We ran rVV10 on BiSAt (P2_1/m) (uniaxial [100] strain of +4.5%) (remark: without LO-TO splitting) and found that its top optical phonon is 233 cm⁻¹.
We ran r2SCAN+rVV10 on CdCN2 (R-3m) (uniaxial [11-20] strain of -1.5%) and found that its volume is 12.9 Å³ per atom. In experiments on unstrained CdCN2 (R-3m), the volume is 13.10 Å³/atom (diffraction).
We ran DFT-PBEsol on Hf3NbCN3 (P3m1) (on the lattice of Hf3ZrCN3) and found that its resistivity at 300 K is 55.9 μΩ cm.
We ran DFT-PBEsol on CsSrP (P4/nmm) (remark: doubtful: two programs disagree under PBEsol) and found that its mean lattice thermal conductivity at 300 K is 1.105 W/(m K), its lattice thermal conductivity across the c axis at 300 K is 1.345 W/(m K), its lattice thermal conductivity along the c axis at 300 K is 0.626 W/(m K) and its mean lattice thermal conductivity at 300 K with a single isotope of each element is 1.107 W/(m K).
We ran hybrid DFT (HSE06) on Ta5Pb (Cmmm) and found that its volume is 18.8 Å³ per atom.
When Hf4Cr (I4/m) is calculated with vdW-DF3-opt1, the density of states within about 0.2 eV of the Fermi level is 1.248 states/eV per atom.
When Cr6PdPtN2 (Fm-3m) is calculated with hybrid DFT (HSE06), the volume is 10.9 Å³ per atom.
When BaSrMg4 (Imm2) is calculated with rev-vdW-DF2 (remark: doubtful: it includes the strain energy of another functional's geometry), the energy of formation is -0.11 eV per atom.
We ran GFN1-xTB (tight binding) on NbWS4 (Amm2) (remark: doubtful: it relaxed to a cell whose proportions differ from the given one's by over 8%; without LO-TO splitting) and found that its top optical phonon is 430 cm⁻¹.
We ran hybrid DFT (HSE06) on Cs2TiBr5I (I4mm) ((110) plane strained biaxially by +1%, remaining dimensions unchanged) and found that its theoretical band gap is 2.36 eV.
When LaSi2 (I4_1/amd) (at the lattice parameters of YSi2) is calculated with PBEsol+U, the density of states within about 0.2 eV of the Fermi level is 0.423 states/eV per atom.
We ran HISS+SOC on CuIn4AlS8 (P-42m) (remark: doubtful) and found that its hole mass (harmonic mean over directions) is 1.955 m_e.
We ran DFT (r2SCAN) on ZnTiO3 (P-1) (remark: without LO-TO splitting) and found that its top optical phonon is 851 cm⁻¹.
We ran PET-OMat-S (machine-learned potential) on La2FeNiO6 (R-3) and found that its bulk modulus is 147 GPa.
We ran DFT (LDA) on WNi (Cmcm) and found that its volume is 12.7 Å³ per atom.
We ran MS2 on BaMg2P2 (I4/mmm) and found that its volume is 23.8 Å³ per atom.
When ScZnRhO4 (Imma) is calculated with hybrid DFT (HSE06), the volume is 11.3 Å³ per atom.
When BaSr3Ni4Si4 (I4mm) (+2.25% (100) biaxial strain) is calculated with HSEsol, the theoretical band gap is 0.00 eV.
We ran DFT-PBEsol on CaMg7 (P-6m2) and found that its bulk modulus is 33 GPa.
When Rb4SSe (R-3m) is calculated with EV93, the theoretical smallest direct gap is 2.667 eV.
When Ga4Se3S5 (P1) (+2.4% (001) biaxial strain) is calculated with hybrid DFT (HSE06), the theoretical band gap is 1.88 eV.
We ran SevenNet-0 (machine-learned potential) on Ta3Ti2N5 (P-6m2) and found that its volume is 10.6 Å³ per atom.
When cubic antiperovskite Ca3GeO (uniaxial [001] strain of +0.75%) is calculated with hybrid DFT (HSE06), the lowest optical phonon at the zone centre (negative if imaginary) is 103.7 cm⁻¹.
We ran OFR2 on TaAlIr3 (Cmcm) and found that its energy of formation is -0.58 eV per atom.
When PbGe2Si5 (Cm) is calculated with DFT (r2SCAN), the density is 4.490 g/cm³, the mean distance to the nearest neighbour is 2.397 Å, the lattice constant a is 13.31 Å, the lattice constant b is 4.001 Å, the lattice constant c is 6.948 Å and the β of the conventional cell is 99.75 °.
When Pb4SnSSe4 (R3m) is calculated with revPBE0, the theoretical band gap is 1.22 eV.
We ran DFT-PBEsol on MoAlO4 (Cmmm) (at the lattice parameters of MoInO4) (remark: doubtful: differences from other cells or methods may come from unequal k-meshes, smearings or other settings) and found that its largest spin moment on one atom is 0.670 μB.
When alpha-ZrSi (Pnma) is calculated with DFT (LDA), the volume is 16.9 Å³ per atom. When ZrSi (Pnma) is measured, the volume is 17.41 Å³/atom (diffraction).
We ran DFT-PBEsol on La2MgO2 (I4/mmm) and found that its elastic constant C33 is 37.55 GPa, its elastic constant C44 is 16.75 GPa, its Drude plasma energy (mean over directions) is 3.227 eV, its Drude plasma energy (in the basal plane) is 3.587 eV, its Drude plasma energy (along c) is 2.346 eV and its resistivity times mean free path, ρλ (mean over directions) is 17.80 10⁻¹⁶ Ω m².
We ran DFT (r2SCAN) on wolframite-type ScNbO4 and found that its static permittivity is 25.1.
We ran MACE-MPA-0 (machine-learned potential) on Sn4GeSe5 (R-3m) and found that its energy of formation is -0.39 eV per atom.
We ran PET-MAD-S 1.6 (machine-learned potential) on MgSiAs2 (Pna2_1) and found that its lowest optical phonon at the zone centre (negative if imaginary) is 65.42 cm⁻¹.